{"formula": "Sr₂ZrVO₆ (strontium zirconium vanadium oxide)", "sg": "P4/mmm", "case": "biaxial ε_∥ = +3%, (001) plane", "xc": "DFT (PBEsol)", "density of states at the Fermi level [states/eV per atom]": 0.273, "spin polarisation near the Fermi level [%]": 100, "largest spin moment on one atom [μB]": 0.942}
{"formula": "Cs₂Sn₂Cl₃Br₃", "sg": "P4mm", "xc": "PET-OMAD-S+D3(BJ) (machine-learned potential)", "shear modulus (Hill average) [GPa]": 10.38, "Young's modulus (Hill average) [GPa]": 27.28, "elastic constant C11 [GPa]": 60.52, "elastic constant C12 [GPa]": 6.27, "elastic constant C13 [GPa]": 6.31, "elastic constant C33 [GPa]": 61.32}
{"formula": "Fe₃MnPtNi intermetallic", "sg": "P3m1", "xc": "DFT-LDA", "calculated band gap [eV]": 0.00}
{"formula": "Hf₄ZrC₄O", "sg": "R3m", "xc": "MACE-MPA-0 (machine-learned potential)", "volume [Å³/atom]": 12.5}
{"formula": "Al2InGa3As6", "sg": "P31m", "case": "+1.6% biaxial strain in the (0001) plane, other dimensions held", "xc": "MACE-MPA-0 (machine-learned potential)", "lowest optical phonon at the zone centre (negative if imaginary) [cm⁻¹]": 58.36}
{"formula": "Cd6SnSe7", "sg": "I4/mmm", "xc": "PET-OMat-S (machine-learned potential)", "bulk modulus [GPa]": 56}
{"formula": "MgCu₃O₄ (magnesium copper oxide)", "sg": "P4̄3m", "case": "under 4 GPa pressure", "xc": "DFT-LDA", "density of states within about 0.2 eV of the Fermi level [states/eV per atom]": 1.011, "largest spin moment on one atom [μB]": 0.000}
{"formula": "SnSiSSe₃", "case": "2D sheet, both in-plane lattice constants changed by +1.2%", "xc": "DFT-LDA", "remark": "doubtful", "work function [eV]": 5.94}
{"formula": "WTi₃Si₄ (tungsten titanium silicide)", "sg": "Pmm2", "case": "biaxial ε_∥ = -0.5%, (010) plane", "xc": "DFT (PBEsol)", "density of states within about 0.2 eV of the Fermi level [states/eV per atom]": 0.476, "energy relative to the unstrained cell [meV/atom]": 0.539, "mean in-plane stress, positive in tension [GPa]": -1.257}
{"formula": "chalcopyrite magnesium silicon diphosphide", "sg": "I4̄2d", "case": "-1.6% uniaxial deformation along [001]", "xc": "HSE06@PBE", "calculated band gap [eV]": 1.84, "lab value": "unstrained MgSiP2 (chalcopyrite, I-42d): band gap 2.03 eV"}
{"formula": "Na2SrV4O12", "sg": "P4/nbm", "case": "+3% uniaxial strain along [110]", "xc": "MACE-MPA-0 (machine-learned potential)", "volume [Å³/atom]": 15.9, "lab value": "unstrained Na2SrV4O12 (P4/nbm): volume 14.77 Å³/atom (diffraction)"}
{"formula": "K₂TaNbO₆ (potassium tantalum niobium oxide)", "sg": "Pm", "xc": "DFT (PBE)", "remark": "doubtful: it includes the strain energy of another functional's geometry", "formation energy [eV/atom]": -2.59}
{"formula": "cristobalite-like boron orthophosphate", "xc": "GW (G0W0@PBEsol)", "calculated smallest direct gap [eV]": 10.85}
{"formula": "BeCd₂HgTe₄ (beryllium cadmium mercury telluride)", "sg": "Pm", "case": "biaxial ε_∥ = +1.5%, (010) plane", "xc": "DFT (PBE)", "lattice constant a [Å]": 6.525, "lattice constant b [Å]": 4.431, "lattice constant c [Å]": 9.157, "density [g/cm³]": 5.926, "mean distance to the nearest neighbour [Å]": 2.681, "shortest distance from Hg to its first shell of neighbours [Å]": 2.870}
{"formula": "Rb12IClBr10", "sg": "C2/m", "xc": "HSE06@PBE", "calculated smallest direct gap [eV]": 4.793}
{"formula": "TiTaNb₂N₄ (titanium tantalum niobium nitride)", "sg": "P4/mmm", "case": "under 6 GPa pressure", "xc": "DFT (PBEsol)", "calculated band gap [eV]": 0.00}